Simulation summary

Mo2SSe3 (space group P-6m2), bismuth atom occupying a molybdenum lattice site (Bi_Mo) (site 1 of 3), 1 in 12
functional: PBE+D3(BJ)
substitution energy: 4.75 eV

manganese bromide MnBr2, lithium atom occupying a manganese lattice site (Li_Mn) in a sheet, 25% Li
functional: PBE+U
total magnetic moment per cell: 14 μB
largest single-site spin moment (m_max): 4.433 μB

dhcp Al, (0001) surface, 4.7 Å film
functional: GGA-PBE
surface energy: 0.75 J/m2
experiment: Al (fcc, Fm-3m): mean surface energy = 1.169 J/m² (polycrystal, ultrasonic measurement)

scandium copper aluminum oxide ScCu2AlO4 (space group C2/m)
functional: GGA-PBEsol
cell parameter a: 11.41 Å
cell length b: 3.024 Å
lattice parameter c: 5.287 Å
calculated density: 4.846 g/cc
⟨d_NN⟩: 1.872 Å
∠(a, c) of the conventional cell: 98.71 deg

MnCu5 (space group P2/m), (001) surface, 12.7 Å film
functional: SevenNet-0 (machine-learned potential)
surface energy: 1.01 J/m2

lead zirconium sulfide PbZrS3 (space group Pnma)
functional: LDA
formation enthalpy: -1.27 eV/atom

fcc Sc
functional: LDA
average volume per atom: 22.4 Å3/atom
experiment: volume = 23.41 Å³/atom (diffraction)

YMnAl, (100) film, about 10 Å thick (on the ordered crystal's own axes), with Pb for the outermost Al
functional: GGA-PBEsol
⟨d_NN⟩: 2.614 Å
distance between the outermost atomic planes: 9.153 Å
distance from a substituent to the closest unsubstituted atom of the slab: 2.657 Å

Ge2Sc2SeTe4 (space group Cm), (010) surface, 8.6 Å film
functional: WC
valence band maximum below the vacuum level: 4.81 eV

BaSn5 intermetallic (space group P6/mmm)
functional: r²SCAN
remark: doubtful
mean density of states in a window of roughly ±0.2 eV centred on E_F: 0.392 states/eV per atom

Cr3Si-type Nb3Al, magnesium atom occupying an aluminum lattice site (Mg_Al), 12.5% Mg
functional: r²SCAN
mean density of states in a window of roughly ±0.4 eV centred on E_F: 1.192 states/eV per atom

potassium sodium tantalum oxide KNaTa2O6 (space group R3)
functional: GGA-PBE
average volume per atom: 14.6 Å3/atom

LaN3O6 (space group R3m), carbon atom occupying a nitrogen lattice site (C_N), 16.7% C
functional: HSE06@PBE
calculated max. energy gap near E_F: 2.774 eV
calculated energy of the lowest unoccupied state relative to the highest occupied state: 2.774 eV
total magnetic moment per cell: 1 μB
largest single-site spin moment (m_max): 0.208 μB

1T-SnS2
functional: PBE+D3(BJ)
average volume per atom: 22.5 Å3/atom

nickel sulfide NiS (space group Fm-3m), (110) surface, 9.9 Å film
functional: GGA-PBEsol
⟨d_NN⟩: 2.240 Å
extent of the slab's atomic coordinates along the surface normal: 8.146 Å
minimum nearest-neighbour distance: 2.183 Å

CoAu3Cu2Sn6 intermetallic (space group P-3m1)
functional: GGA-PBEsol
cell parameter a: 4.166 Å
lattice parameter c: 15.93 Å
calculated density: 10.33 g/cc
⟨d_NN⟩: 2.633 Å
minimum nearest-neighbour distance: 2.419 Å

SnSi3Ge4 (space group P-43m)
functional: PET-OMAD-S (machine-learned potential)
energy of mixing ΔE_mix (reference states: SiGe and SnGe, both in space group F-43m): 33.86 meV/atom

tin lead oxide SnPbO2 (space group P4/nmm), 2D sheet, 2 layers
functional: rev-vdW-DF2
cleavage energy: 0.40 J/m2

V2C (space group P-3m1), (10-10) surface, 12.4 Å film
functional: GGA-PBEsol
surface energy: 3.62 J/m2

InGaBi2 intermetallic (space group P-4m2), (001) surface, 19.0 Å film
functional: PBE+D4
remark: doubtful: it includes the strain energy of another functional's geometry
surface energy: 0.49 J/m2

SiO2 (space group P212121)
functional: PBE+D3(BJ)
calculated max. energy gap near E_F: 5.629 eV
calculated energy of the lowest unoccupied state relative to the highest occupied state: 5.629 eV
experiment: SiO2 (amorphous): band gap = 8.8 eV (photoconductivity threshold taken as the gap)

MnCuZn2 (space group P4/mmm), (110) surface, 7.7 Å film
functional: SevenNet-l3i5 (machine-learned potential)
surface energy: 1.21 J/m2

scandium aluminum nitride ScAlN2 (space group P3m1), (11-20) surface, 5.0 Å film
functional: LDA
valence band maximum below the vacuum level: 4.61 eV

scandium aluminum nitride Sc5AlN6 (space group C2/m)
functional: PET-MAD-S 1.6+D3(BJ) (machine-learned potential)
average volume per atom: 10.7 Å3/atom